Bi6Ca5Sr [P2/m, #10] by r2SCAN+rVV10 → average volume per atom 31.1 Å³/atom
Ba2TlF8 [Imm2, #44] by DFT-r2SCAN → average volume per atom 15.2 Å³/atom
Al2PdSr2 [C2/c, #15] by DFT-r2SCAN → average volume per atom 27.1 Å³/atom
In2RhMg [Cmcm, #63] by DFT-r2SCAN → average volume per atom 20.0 Å³/atom
AlZn2AgBa2 [Ibam, #72] by DFT-r2SCAN → average volume per atom 28.8 Å³/atom
NpNaKCl6 [P-31c, #163] by r2SCAN+U → average volume per atom 32.0 Å³/atom
ZrNbB4 [Immm] by DFT-r2SCAN → average volume per atom 9.7 Å³/atom
C9H3Cl4NO2 [P212121] by r2SCAN+rVV10 → average volume per atom 13.9 Å³/atom
Pt3LaGe [Cmcm, #63] by DFT-r2SCAN → average volume per atom 19.4 Å³/atom
C6H8F12N4Ta2 [P21/c] by r2SCAN+rVV10 → average volume per atom 10.9 Å³/atom; vs experiment: volume 11.67 Å³/atom (223 K, diffraction)
Rh2HfLa [Cmcm, #63] by DFT-r2SCAN → average volume per atom 20.6 Å³/atom
ZrHf6Sc [Amm2, #38] by DFT-r2SCAN → average volume per atom 22.6 Å³/atom
KNaBi2Cl8 [P2/m] by r2SCAN+rVV10 → average volume per atom 29.8 Å³/atom
Ga2Sc8Ge [C2/m, #12] by DFT-r2SCAN → average volume per atom 21.7 Å³/atom
Zn2Rh2Ba [I4/mmm, #139] by DFT-r2SCAN → average volume per atom 20.3 Å³/atom
LaNi2Ge2 [I4/mmm] by DFT-r2SCAN → average volume per atom 17.3 Å³/atom
Ag4Sc3 [I4/mmm, #139] by DFT-r2SCAN → average volume per atom 19.5 Å³/atom
Ni5IrGa6 [C2/m] by DFT-r2SCAN → average volume per atom 12.3 Å³/atom
RhCu2Se2S [C2/m, #12] by DFT-r2SCAN → average volume per atom 18.3 Å³/atom
AgCuTi4 [P4/mmm, #123] by DFT-r2SCAN → average volume per atom 16.1 Å³/atom
KCsSb2O4 [C2, #5] by DFT-r2SCAN → average volume per atom 22.7 Å³/atom
Li3CoCr3O8 [R-3m] by r2SCAN+U → average volume per atom 9.2 Å³/atom
C13H10BrNO [P-1, #2] by r2SCAN+rVV10 → average volume per atom 10.0 Å³/atom
Au2LaSi2 [I4/mmm, #139] by DFT-r2SCAN → average volume per atom 19.6 Å³/atom; vs experiment: volume 19.15 Å³/atom (diffraction)